DFT-HSE06 run on α-V₂Cu₃O₈ in P1̄, No. 2 finished: theoretical widest gap near the Fermi level = 2.801 eV, theoretical gap between filled and empty levels = 2.801 eV, largest spin moment on one atom = 0.747 μB [observed: band gap 2.18 eV (powder, diffuse reflectance)]
DFT-r2SCAN run on Mo₂WV₂ in R3̄m, No. 166, (0001) face, 8.9 Å film finished: work function = 4.00 eV
DFT (LDA) run on ordered Sn₀.₃₇₅Si₀.₁₂₅Ge₀.₅ in Amm2, No. 38, neutral Ge-on-Si antisite (Ge_Si), 32-atom cell finished: density of states within about 0.4 eV of the Fermi level = 0.101 states/eV per atom
OFR2 run on Al₂Fe₃Ti in P4/mmm, No. 123 finished: theoretical band gap = 0.00 eV
DFT-HSE06 run on ZnAu₅Pd₂ in Pbam, No. 55 finished: energy of formation = -0.24 eV per atom
DFT (LDA) run on Bi₂GaIn₆ in C2/m, No. 12, (001) face, 7.9 Å film finished: work function = 3.99 eV
DFT-HSE06 run on MgCdZnS3 in Imm2, (100) surface, 7.9 Å film finished: theoretical smallest direct gap = 3.280 eV
DFT-HSE06 run on SnLi₂K₂Te₄ in Fmm2, No. 42, (110) face, 13.0 Å film finished: theoretical smallest direct gap = 2.033 eV
PET-OMat-S (machine-learned potential) run on IrTi₂Zr in Ama2, No. 40 finished: volume = 17.2 Å³ per atom
SOGGA run on InTi₂N in R3m, No. 160, neutral H interstitial defect (Hᵢ), 28-atom cell finished: density of states within about 0.4 eV of the Fermi level = 0.502 states/eV per atom
DFT-r2SCAN run on Nb₄Pb₂SrBa₂O₁₅ in P3m1, No. 156 (remark: doubtful) finished: mean electron mass = 0.90 electron masses
DFT-PBEsol run on C40 CrSi2 in P6222 finished: energy of formation = -0.47 eV per atom [observed: formation enthalpy -80 kJ/mol (298 K)]
DFT-r2SCAN run on VCu2 in P6/mmm, (10-10) surface, 10.7 Å film finished: work function = 5.15 eV
DFT (LDA) run on Cu₂MgCa₂ in P3̄m1, No. 164, neutral vacancy on the Ca sublattice (V_Ca), 30-atom cell, from the pure elements (remark: doubtful: it includes the strain energy of another functional's geometry) finished: defect formation energy = 1.87 eV
PET-OMat-S+D3(BJ) (machine-learned potential) run on ordered In₀.₂Ga₀.₂Al₀.₆Sb in Cm, No. 8 finished: energy of formation = -0.05 eV per atom
DFT-r2SCAN run on GaCo₄Sc₅ in P4/mmm, No. 123, (110) face, 8.8 Å film finished: mean distance to the nearest neighbour = 2.662 Å, distance between the film's outermost nuclei = 6.992 Å, shortest distance between two atoms = 2.565 Å
DFT-r2SCAN run on ordered LaZnSi₀.₇₅Ge₀.₂₅ in Imm2, No. 44 finished: energy of formation = -0.74 eV per atom
DFT-PBEsol run on USiS in P4/nmm, No. 129, Nb substitutional on U (Nb_U), 1 in 8 finished: lattice constant a = 3.673 Å, lattice constant c = 7.879 Å, mean distance from the doped site to its 9 nearest neighbours = 2.698 Å, change in volume per atom = -1.501 %
DFT-PBEsol run on ordered Hg₀.₅Zn₀.₅O in R3̄m, No. 166, (101̄0) face, 3.7 Å film finished: surface energy = 1.07 J/m²
DFT-r2SCAN run on WC-type RuB, Pt substitutional on Ru (Pt_Ru), 1 in 18 finished: lattice constant a = 2.876 Å, lattice constant c = 2.833 Å, mean distance from the doped site to its 6 nearest neighbours = 2.241 Å, change in volume per atom = 0.692 %
DFT-PBEsol run on ScLa₄, (110)-cut slab, about 8 Å thick ({100} on the underlying cubic axes), with Gd for the outermost La finished: net moment = 4.20 μB per atom
PET-OMat-S (machine-learned potential) run on Hg₂Ag₃CuSi₂S₈ in P1, No. 1 finished: volume = 22.1 Å³ per atom
DFT (LDA) run on orthorhombic MnCsO₄ in Pnma, No. 62 finished: theoretical smallest direct gap = 2.377 eV
SevenNet-l3i5 (machine-learned potential) run on FeY₈Sb₃Te₂Se₂ in C2/m, No. 12 finished: energy of formation = -1.21 eV per atom
DFT (LDA) run on ordered SrMg₀.₅Zn₀.₅ in R3m, No. 160 (remark: doubtful: it includes the strain energy of another functional's geometry) finished: energy of formation = -0.01 eV per atom
DFT-HSE06 run on SnAuAs, (112̄0)-cut slab, about 8 Å thick (on the ordered crystal's own axes) finished: work function = 4.60 eV
N12 run on AgNa₃Te₄O₁₄ in C2/m, No. 12 (remark: doubtful: it includes the strain energy of another functional's geometry) finished: energy of mixing from Ag2Te2O7 and Na2Te2O7 in the Imma structure = -1.821 meV/atom
r2SCAN+rVV10 run on ScNiCu in I4mm, Mn substituting for Cu, 1 in 9 finished: density of states within about 0.4 eV of the Fermi level = 0.653 states/eV per atom, spin polarisation near the Fermi level = -8.19 %, net spin moment of the cell = 5.04 μB, largest spin moment on one atom = 3.924 μB
PET-OMAD-S+D3(BJ) (machine-learned potential) run on Si4C in C2, P substituting for Si (site 4 of 5), 1 in 32 finished: substitution energy = 0.80 eV
DFT-HSE06 run on Sr₄GeSeI₂ in P2/m, No. 10, neutral vacancy on the Se sublattice (V_Se), 32-atom cell finished: theoretical widest gap near the Fermi level = 0.737 eV, theoretical gap between filled and empty levels = 0.737 eV
DFT-HSE06 run on AlIrTcTa in F4̄3m, No. 216, (110) face, 10.9 Å film finished: density of states within about 0.2 eV of the Fermi level = 0.306 states/eV per atom
SCAN+rVV10 run on Ge3AsP2 in C2/m, In substituting for Ge (next to 1 Ge and 3 P), 1 in 18 finished: theoretical widest gap near the Fermi level = 0.443 eV, theoretical gap between filled and empty levels = 0.000 eV